1. HgPb2S6Sn3 [No. 1], neutral sulfur on the tin site (S_Sn) (site 1 of 3), 36-atom cell: DFT-r2SCAN theoretical max. energy gap near E_F 0.403 eV, theoretical energy of the lowest unoccupied state relative to the highest occupied state 0.403 eV
2. HfMgO4Zn [No. 74], sulfur atom occupying an oxygen lattice site (S_O) (next to 2 Hf, 1 Mg and 1 Zn), 1 in 16: DD-RSH-CAM theoretical max. energy gap near E_F 5.371 eV, theoretical energy of the lowest unoccupied state relative to the highest occupied state 5.371 eV
3. Cl2Se2Th [No. 12], oxygen atom occupying a chlorine lattice site (O_Cl), 1 in 12: r2SCAN+D3(BJ) theoretical max. energy gap near E_F 0.952 eV, theoretical energy of the lowest unoccupied state relative to the highest occupied state 0.106 eV
4. stannite-type copper zinc germanium selenide, chromium atom occupying a germanium lattice site (Cr_Ge), 1 in 4: HSEsol theoretical max. energy gap near E_F 0.525 eV, theoretical energy of the lowest unoccupied state relative to the highest occupied state 0.525 eV, cell spin magnetic moment 2 μB, maximum spin magnetic moment on a single atom 2.756 μB [experiment: undoped Cu2ZnGeSe4 (phase not stated): band gap 1.63 eV (direct)]
5. ordered Mg0.5Zn0.5O [No. 21], neutral magnesium monovacancy (V_Mg) (site 2 of 2), 24-atom cell: DD-r2SCANH (remark: doubtful) theoretical max. energy gap near E_F 2.616 eV [experiment: Mg0.5Zn0.5O (alloy): band gap 4.5 eV (film)]
6. Ba4BiI5 [No. 71]: DFT-r2SCAN theoretical max. energy gap near E_F 1.562 eV, theoretical energy of the lowest unoccupied state relative to the highest occupied state 1.562 eV
7. rhombohedral aluminum carbide: DD-RSH-CAM theoretical max. energy gap near E_F 2.312 eV, theoretical energy of the lowest unoccupied state relative to the highest occupied state 2.312 eV [experiment: band gap 2.3 eV (single crystal, optical absorption)]
8. AlAsInSb [No. 6]: r2SCAN+D3(BJ)-ATM theoretical max. energy gap near E_F 0.715 eV, theoretical energy of the lowest unoccupied state relative to the highest occupied state 0.715 eV